First-principles data

GGA-PBE gives purple plague (AuAl2) (Fm-3m) (at 5 GPa) a V/N of 18.1 Å³ per atom. Measurements on AuAl2 (Fm-3m) at ambient pressure find a volume of 18.00 Å³/atom (diffraction).
SevenNet-l3i5 (machine-learned potential) predicts that As5 Ga6 Sb1 (P3m1) has a V/N of 24.7 Å³ per atom.
GGA-PBE gives La1 Ni1 Zn1 (P-62m) a V/N of 20.2 Å³ per atom.
Stillinger-Weber (force field) gives Zn10SSe8Te (Cm) a V/N of 23.1 Å³ per atom.
PET-MAD-S 1.6 (machine-learned potential) gives ordered Ga0.5Al0.5P (Ima2) a V/N of 20.4 Å³ per atom.
BLYP gives CuPt-ordered In0.5Ga0.5Sb (R3m) (at 1.5 GPa) a V/N of 34.2 Å³ per atom.
EAM (force field) gives PtNi4 (R-3m) (+2% biaxial strain in the (0001) plane) a V/N of 11.9 Å³ per atom.
PET-OMat-S (machine-learned potential) predicts that ordered NiGe0.25Si0.75 (R3) (-1.2% biaxial strain in the (0001) plane) has a V/N of 11.8 Å³ per atom.
PET-OMat-S (machine-learned potential) gives Mo3 Ni2 Ru1 Si3 (P3m1) a V/N of 15.2 Å³ per atom.
GGA-PBE predicts that FeGa2Se4 (I-42m) has a V/N of 24.9 Å³ per atom.
GGA-PBEsol gives Na6ZnSn2 (C2/m) (-2.4% biaxial strain in the (010) plane) a V/N of 26.4 Å³ per atom. Experiment gives unstrained Na6ZnSn2 (C2/m) a volume of 28.26 Å³/atom (293 K, diffraction).
MACE-MPA-0 (machine-learned potential) predicts that Ga1 N4 Sc2 Y1 (C2/m) has a V/N of 12.2 Å³ per atom.
DFT-LDA gives Ni3Si5As (P3m1) a V/N of 13.3 Å³ per atom.
DFT-LDA predicts that ordered W0.25Mo0.75Te2 (Imm2) has a V/N of 24.5 Å³ per atom.
GGA-PBEsol predicts that Al1 As1 O4 (I-4) has a V/N of 16.5 Å³ per atom. In experiments on Al1 As1 O4 (P3121), the volume is 13.61 Å³/atom (173 K, diffraction).
PBE+D3(BJ) gives Al1 As4 B3 (Imm2) a V/N of 19.3 Å³ per atom.
PBE+D3(BJ) predicts that O2 Pb1 Sn1 (Pmma) has a V/N of 19.1 Å³ per atom.
GGA-PBEsol gives Te (C2/m) a V/N of 31.1 Å³ per atom. When Te (P3121) is measured, the volume is 33.94 Å³/atom (diffraction).
PBE+U predicts that Cs2 F12 Mn3 Zr1 (R-3m) has a V/N of 19.4 Å³ per atom.
GGA-PBEsol predicts that Cr2 O6 V1 (P4_2/mnm) has a V/N of 9.4 Å³ per atom.
CHGNet 0.3.0 (machine-learned potential) predicts that ordered Mg0.5Zn0.5O (R-3m) (+2% biaxial strain in the (0001) plane) has a V/N of 10.1 Å³ per atom.
rVV10 predicts that Ni1 P1 Se3 (C2/m) (at 4.5 GPa) has a V/N of 19.6 Å³ per atom.
rev-vdW-DF2 predicts that C1 N2 Ta2 V1 (Amm2) has a V/N of 11.0 Å³ per atom.
PBE+D3(BJ) predicts that Cd1 O2 Sn1 (P4/nmm) has a V/N of 16.2 Å³ per atom.
GGA-PBE predicts that Br1 Cu1 H1 Li1 (R3m) has a V/N of 17.2 Å³ per atom.
SevenNet-l3i5 (machine-learned potential) predicts that O4 Si1 Ti1 (P2) has a V/N of 17.0 Å³ per atom.
MS2 gives Mg2TlCd (F-43m) a V/N of 22.9 Å³ per atom.
MEAM (force field) predicts that Mn (I-43m) has a V/N of 12.4 Å³ per atom. In the lab, it shows a volume of 12.20 Å³/atom (diffraction).
PET-OMat-S (machine-learned potential) gives B1 HfN (+1.2% biaxial strain in the (001) plane) a V/N of 11.9 Å³ per atom. When unstrained HfN (Fm-3m) is measured, the volume is 11.53 Å³/atom (diffraction).
GGA-PBEsol predicts that ordered Ta0.5Nb0.5W (P2/m) has a V/N of 16.5 Å³ per atom.
PET-OMat-S (machine-learned potential) gives Co1 Nd1 O3 (Pm-3m) a V/N of 10.9 Å³ per atom. When Co1 Nd1 O3 (Pm-3m) is measured, the volume is 10.72 Å³/atom (diffraction).
r²SCAN gives Pt2 Si2 Th1 (P4/nmm) (-3% biaxial strain in the (001) plane) a V/N of 17.5 Å³ per atom.